- OSe₅Zn₆ (Pm): r2SCAN50+SOC calculated Eg 3.57 eV
- HfPd₂ (I4/mmm): HSE calculated Eg 0.00 eV
- YHfSb (I4/mmm): HSE12s calculated Eg 0.00 eV
- Ga3PN2 (Cmc21): DSH calculated Eg 3.10 eV
- BNiRh₂Sc (P4/mmm), +3% biaxial strain parallel to (110): HSE calculated Eg 0.00 eV
- GaMg₂Pt₂ (C2/m): HSEsol calculated Eg 0.00 eV
- Hf₂Se₄Te₂Zr (P3m1), P = 1 GPa: r2SCAN+rVV10 calculated Eg 0.00 eV
- C₂Nb₄SSeTe₂ (Cm): LDA calculated Eg 0.00 eV
- F₆GeLiNa (P312): HSE calculated Eg 8.81 eV
- Ir₃Rh (Cmmm): HSEsol+SOC calculated Eg 0.00 eV
- Pt2IBr3 (P1): r²SCAN calculated Eg 1.44 eV
- ordered Mg₀.₈Zn₀.₂O (I4/m): DD-PBE0 calculated Eg 6.26 eV
- LiSTeY (P3m1): GGA-PBEsol calculated Eg 1.64 eV
- InMgPdRu (F4̄3m), -2.4% biaxial strain parallel to (111): GGA-PBEsol calculated Eg 0.00 eV
- CaCdF4 (Pmmn), 2 + 2 superlattice: HSE calculated Eg 6.49 eV
- AlB5P5As (Pm): HSE calculated Eg 0.51 eV
- ordered Ge₀.₅Si₂.₅N₄ (F4̄3m): DD-r2SCANH calculated Eg 5.47 eV
- W5Mo4 (I4/mmm), at 10 GPa: HSE calculated Eg 0.00 eV
- Y3Pt2CuAl3 (P-62m): HISS calculated Eg 0.00 eV
- MnO₆PdPt₂ (Cmmm): AM05 (remark: not the ground state) calculated Eg 0.00 eV
- CsF₆RbTe (P3), -0.5% biaxial strain parallel to (0001): DD-RSH-CAM calculated Eg 9.00 eV
- Au₂Nb₂W (I4/mmm): r²SCAN calculated Eg 0.00 eV
- BiIn₂S₂Sb (Cm), uniaxial strain ε = -3% along [010]: HSE06+D3(BJ) calculated Eg 1.21 eV
- GaNi₃Zn₃ (R3̄m): r²SCAN calculated Eg 0.00 eV
- La₂SbTe (C2/m): SCAN calculated Eg 0.00 eV
- CdI2-type I₂V, uniaxial strain ε = -1.5% along [11̄00]: DD-RSH-CAM calculated Eg 4.83 eV
- Ba₃MgN₂O (P4/mmm): HSE calculated Eg 0.85 eV
- ordered Ga₀.₂₅Al₀.₇₅N (P4̄3m), -0.75% biaxial strain parallel to (111): HSE calculated Eg 4.64 eV; vs experimental value: Ga0.25Al0.75N (alloy, wurtzite, P63mc): band gap = 5.25 eV (film, 300 K, deep-UV photoluminescence)
- TaAu5 (P-62m): GGA-PBEsol calculated Eg 0.00 eV
- CuIn₂Zn (P6₃/mmc), at the lattice parameters of IrZnIn₂: r²SCAN calculated Eg 0.00 eV
- ordered Mg₀.₅Zn₀.₅O (P6̄m2), P = 4 GPa: HSE calculated Eg 2.90 eV; vs experimental value: Mg0.5Zn0.5O (alloy): band gap = 4.5 eV (film, metastable solid solution)
- Au₄ScZn₃ (P4/mmm): AM05 calculated Eg 0.00 eV